AgCuClBr in P3m1, no. 156 by PBEsol -> lattice parameter a 3.986 Å, c 6.837 Å, mass density 5.062 g/cc, nearest-neighbor distance averaged over all atoms 2.388 Å, shortest nearest-neighbor distance 2.271 Å
Ga₂Al₃ in C2/m, no. 12 by SevenNet-l3i5 (machine-learned potential) -> V/N 17 Å³/atom
zinc-blende CuBr(110) slab, 4.0 Å thick film by PBEsol -> electron affinity χ 3.2 eV
Ge₂PBr, selenium replacing bromine (Se(Br)) in a sheet, substitution level 1/8 by PBE -> lattice parameter a 3.766 Å, b 4.685 Å, out-of-plane distance between the outermost atoms 8.654 Å, ⟨dNN⟩ (dopant site, 2-fold coordination) 2.451 Å, relative change in area per atom 1.173 %
Mg₂AuAgZn₂ in P6̄m2, no. 187, aluminum replacing zinc (Al(Zn)) (next to 3 Au), substitution level 1/12 by PBEsol -> density of electronic states g(E) within roughly 0.4 eV on either side of the Fermi level 0.263 states/eV per atom
InGaAlN₃ in P3m1, no. 156, germanium replacing gallium (Ge(Ga)) (site 2 of 2), 25% Ge doping by PBEsol -> lattice parameter a 3.276 Å, c 16.11 Å, ⟨dNN⟩ (dopant site, 4-fold coordination) 1.959 Å, ΔV/V (per-atom volumes) 0.828 %
GeIn₂Te₄ in R3̄m, no. 166 by rev-vdW-DF2 -> formation energy from the elements -0.2 eV per atom
CoPtSi2 in Pmc21 by SevenNet-l3i5 (machine-learned potential) -> shear modulus (VRH average) 50.24 GPa, modulus of elasticity (Hill average) 137.0 GPa, ν (Hill average) 0.364
IrPt₃Si₄ in Pm, no. 6, neutral silicon vacancy (V(Si)) (site 4 of 4), 32-atom cell, chemical potentials of the pure elements by r2SCAN -> ΔEf 1.7 eV
IrRuSe₄ in P2₁/c, no. 14 by WC (remark: doubtful) -> density of electronic states g(E) within roughly 0.4 eV on either side of the Fermi level 0.476 states/eV per atom
Ca₃LaSi₈ in P4̄m2, no. 115, aluminum replacing silicon (Al(Si)) (site 1 of 4), 6.25% Al doping by PBE -> density of electronic states g(E) within roughly 0.4 eV on either side of the Fermi level 0.316 states/eV per atom
Sn₃N₄ in P31c, no. 159 by SevenNet-0+D3(BJ) (machine-learned potential) -> C44 37.26 GPa, ν (Hill average) 0.322, estimated Vickers hardness (empirical correlation) 5.846 GPa [experiment: Sn3N4 (Fd-3m): Vickers hardness 11 GPa (load 1 N)]
In4AlGaN6 in Cm by PBE -> formation energy from the elements -0.2 eV per atom
Ti₃Co₂NiSi₂Ge in Pm, no. 6 by vdW-DF-cx (remark: doubtful: it includes the strain energy of another functional's geometry) -> ΔH_mix relative to Ti₃Co₂NiSi₃ (Amm2) and Ti₃Co₂NiGe₃ (Amm2) -8.333 meV/atom
FeCoNiAl(110) slab in P4mm, no. 99, 6.1 Å thick film by PBEsol -> work function Φ 4.8 eV
Ni₂PtPd₃Si₃ in Amm2, no. 38 by PBEsol -> mass density 10.04 g/cc, nearest-neighbor distance averaged over all atoms 2.387 Å, lattice parameter a 3.273 Å, b 11.15 Å, c 6.492 Å, average distance from Pt to its 4 nearest neighbors 2.386 Å
Si in P1̄, no. 2, neutral monovacancy (V(Si)) (site 1 of 4), 32-atom cell, chemical potentials of the pure elements by PBEsol -> ΔEf 2.8 eV
InAlPSb in Pmm2, no. 25, neutral aluminum vacancy (V(Al)), 32-atom cell, chemical potentials of the pure elements by PBEsol -> ΔEf 2.6 eV
CaPd₂As₂, film, in (100) orientation,, ca. 9 Å thick, in the ordered crystal's own setting, outermost As sites occupied by Ge by PBEsol (remark: doubtful) -> density of electronic states g(E) within roughly 0.2 eV on either side of the Fermi level 0.542 states/eV per atom
YPdGe(110) slab in F4̄3m, no. 216, 9.1 Å thick film by PBEsol (remark: doubtful) -> density of electronic states g(E) within roughly 0.2 eV on either side of the Fermi level 0.468 states/eV per atom
L12 Pd₃Au by EAM (force field) -> V/N 15 Å³/atom
SnPtS₄ in C2/m, no. 12, isolated sheet, 1 ML by LDA -> electron affinity χ 5.1 eV
Na₄ZrCO₆(100) slab in C2, no. 5, 9.3 Å thick film by PBE0@PBE -> calculated band gap 5.1 eV
Ta₂Mo in Fmmm, no. 69 by PBE -> V/N 17 Å³/atom